DFT results

Within a hydrogen-like model (on r2SCAN+rVV10's band mass), Li_i in AgZnInSe3 (space group Cm) (remark: a hydrogen-like estimate) is found to have a position of the defect's donor level below E_CBM of 0.01 eV and a min(ET − EV, EC − ET) for the deepest defect level of 0.01 eV. Li7W5O16 (space group P1) was studied in r2SCAN+U, where its volume per atom equals 10.7 Å3/atom. Within r2SCAN meta-GGA, the (114) surface of Fe3Pd13 (space group P4/mmm) is found to have a surface energy σ of 1.60 J/m2. MgCo4B4 (space group P42/nmc) was studied in r2SCAN meta-GGA, where its volume per atom equals 9.0 Å3/atom. SrCaGa4O8 (space group P21/c) was studied in HSE06 hybrid DFT, where its computed band gap Eg equals 4.88 eV. Within r2SCAN meta-GGA, the Ta2W5Mo5 (001) surface (space group C2/m) (remark: on the TaWMo side of (001), O next to Ta, H to Mo and W) is found to have a r2SCAN dissociative adsorption energy of H2O (adjacent fragments) of -2.00 eV. the Hf4Co2In3Ga2 (10-1) surface (space group P2/m) was studied in r2SCAN meta-GGA, where its surface energy σ equals 1.33 J/m2. the BaSnO2 (010) surface (space group P21/c) was studied in r2SCAN+rVV10, where its electron affinity at the semilocal level equals 1.90 eV and its ionisation potential from a semi-local functional equals 3.60 eV. Within r2SCAN meta-GGA, ferroelectric LiTaO3 (space group R3c) is found to have a D_calc of 7.45 g cm⁻³, a signed distance to the hull of all other phases (positive above) of -38 meV atom⁻¹ and an E_coh of 6.56 eV/atom. As measured, LiTaO3 (R3c) has a density of 7.45 g/cm³ (3m, single crystal). RaNbO2N (space group P4/mmm) was studied in r2SCAN+rVV10, where its elastic shear modulus equals 125 GPa and its Young's modulus (Y) equals 309 GPa. the Nb3S5 (10-1) surface (space group P1) was studied in r2SCAN meta-GGA, where its r2SCAN-calculated hydrogen adsorption energy ΔE_H equals -0.70 eV. Within r2SCAN+rVV10, Ce2NiRh3 (space group R-3m) is found to have a D_calc of 10.70 g cm⁻³, a signed distance to the hull of all other phases (positive above) of -10 meV atom⁻¹, an E_coh of 5.85 eV/atom and a density of states at the Fermi level of 0.96 per eV per atom. Within r2SCAN meta-GGA, KMg5Sn2 (space group Immm) is found to have an enthalpy of formation of -0.19 eV/atom. Mg3ZnS4 (space group P-43m) was studied in r2SCAN+rVV10, where its volume per atom equals 21.6 Å3/atom. BaP3 (space group C2/m) was studied in HSE06 hybrid DFT, where its computed direct gap Eg^dir equals 1.33 eV and its computed band gap with SOC equals 1.20 eV. the ScCuZn (111) surface (space group Amm2) was studied in r2SCAN meta-GGA, where its surface energy σ equals 1.61 J/m2. Within HSE06 hybrid DFT, AgCrF4 (space group P21/c) is found to have an enthalpy of formation of -2.42 eV/atom. Ca2Ag5 (space group Ibam) was studied in r2SCAN meta-GGA, where its enthalpy of formation equals -0.21 eV/atom. the magnesium orthovanadate (130) surface (space group Cmce) was studied in r2SCAN meta-GGA, where its IP equals 7.67 eV. Within r2SCAN+rVV10, Ag2ZnGeTeS3 (space group P1) is found to have a volume per atom of 22.9 Å3/atom. NbRh3Al2 (space group P4/mmm) was studied in r2SCAN meta-GGA, where its volume per atom equals 14.0 Å3/atom. iron(II) oxide (space group I4/mmm) was studied in r2SCAN+U, where its maximum on-site magnetic moment equals 3.37 μ_B, its spontaneous magnetization equals 0.00 T and its ferromagnetic stabilization energy relative to the lowest competing magnetic order equals -59 meV per magnetic atom. As measured, FeO (Fm-3m) has an ordered moment of 4.03 μB (for Fe, for the composition Fe₀.₉₉O, at 8 K, by neutron diffraction, on a powder). the defect chalcopyrite mercury thiogallate (101) surface was studied in r2SCAN meta-GGA, where its surface energy σ equals 0.45 J/m2. Within rev-vdW-DF2, TbCl2F (space group C2/c) is found to have a D_calc of 5.02 g cm⁻³ and a signed distance to the hull of all other phases (positive above) of 8 meV atom⁻¹.